Calculated properties

r²SCAN+rVV10 predicts that orthorhombic germanium(II) selenide has a lattice parameter along the a axis of 10.97 angstrom, a b of 3.802 angstrom, a unit-cell parameter c of 4.539 angstrom, a ρ_calc of 5.321 g/cc, a nearest-neighbor distance averaged over all atoms of 2.558 angstrom and an average bond length from Se to its 3 closest atoms of 2.560 angstrom. In experiments on GeSe (Pnma), a = 10.818, b = 3.833, c = 4.388 Å (powder XRD, on the paper's own axes) and the density is 5.6 g/cm³. LDA (VWN) gives Ti₄N (Pm3̄m) (constrained to the Zr₄N lattice) a near-Fermi-level density of states (DOS, window half-width ≈ 0.2 eV) of 1.458 states/eV per atom and a maximum local spin moment of 0.000 μB. DFT-PBEsol predicts that SrBaRbO₆Br (R3m) has a Hill shear modulus of 27.73 GPa, a Young's modulus E in the Hill approximation of 71.00 GPa, a Poisson's ratio from the Hill-averaged bulk and shear moduli of 0.280, a speed of sound (longitudinal, polycrystalline) of 4.356 km/s, a transverse elastic wave velocity in the polycrystal of 2.407 km/s and a θ_D from the mean sound velocity of 311.3 K. PBEsol+D3(BJ) predicts that Al₅As₃Se₃ (Pmm2) has an atomic volume of 23.0 Å^3/atom. r²SCAN+SOC gives RuPb2 (I4/mcm) (at 3 GPa) an atomic volume of 21.1 Å^3/atom. DFT-PBEsol gives Mo3IrAgAl3 (P3m1) a calculated band-gap energy of 0.00 eV. AFQMC predicts that Sr₂CN₂F₂ (P3̄m1) has a cohesion energy of 5.505 eV atom⁻¹. DFT-PBEsol gives SnCuAg (Imm2) a Poisson's ratio from the Hill-averaged bulk and shear moduli of 0.418, a speed of sound (longitudinal, polycrystalline) of 3.607 km/s, a transverse elastic wave velocity in the polycrystal of 1.356 km/s and a θ_D from the mean sound velocity of 177.3 K.